Computed values

cobalt metal, thin (110)-oriented layer, thickness ~9 Å, Ir replacing the outermost Co atoms by PBE => net spin moment 1.24 Bohr magnetons per atom
B2 CoFe in No. 221 by PW91 => net spin moment 2.24 Bohr magnetons per atom; vs lab value: saturation moment per atom 2.4 μB (nearly complete atomic order)
Al1 Co3(111) surface in No. 221, 4.1 Å thin film by RPBE => net spin moment 1.09 Bohr magnetons per atom
RuCoNiAl in F-43m by r2SCAN => net spin moment 0.69 Bohr magnetons per atom
Al1 Cu1, thin (11-20)-oriented layer, thickness ~8 Å, Co replacing the outermost Al atoms by PBEsol => net spin moment 0.12 Bohr magnetons per atom
Co1 Fe2 Ni1(100) surface in No. 44, 3.7 Å thin film by r2SCAN => net spin moment 2.21 Bohr magnetons per atom
TiNbO4 in I-4m2, (100) surface, 3.9 Å film by revPBE => net spin moment 0.00 Bohr magnetons per atom
Co4 Fe5 Ni1(110) surface in No. 123, 5.9 Å thin film by r2SCAN => net spin moment 2.28 Bohr magnetons per atom
Bi1 Mn2 Sb1(11-20) surface in No. 187, 8.4 Å thin film by PBE => net spin moment 1.74 Bohr magnetons per atom
Mn1 Nb1 P2 in No. 164 by optB86b-vdW => net spin moment 0.48 Bohr magnetons per atom
Nb1 S2 Se2 V1, atomically thin sheet by RPBE (remark: doubtful) => net spin moment 0.24 Bohr magnetons per atom
nickel thiogallate in No. 164 by LDA (VWN)+U (remark: not the ground state) => net spin moment 0.29 Bohr magnetons per atom
YCo4B in P6/mmm by TPSS => net spin moment 0.61 Bohr magnetons per atom; vs lab value: saturation moment per atom 0.47 μB (4.2 K, magnetization isotherms up to 9 T)
NiAs-type manganese monoantimonide(11-20) surface, 6.1 Å thin film by PBE => net spin moment 1.74 Bohr magnetons per atom
Ge2 Mn1 Te4 in No. 160 by rev-vdW-DF2 => net spin moment 0.46 Bohr magnetons per atom
tetrataenite (NiFe), (101) face, 6.2 Å thin film by r2SCAN+rVV10 => net spin moment 1.82 Bohr magnetons per atom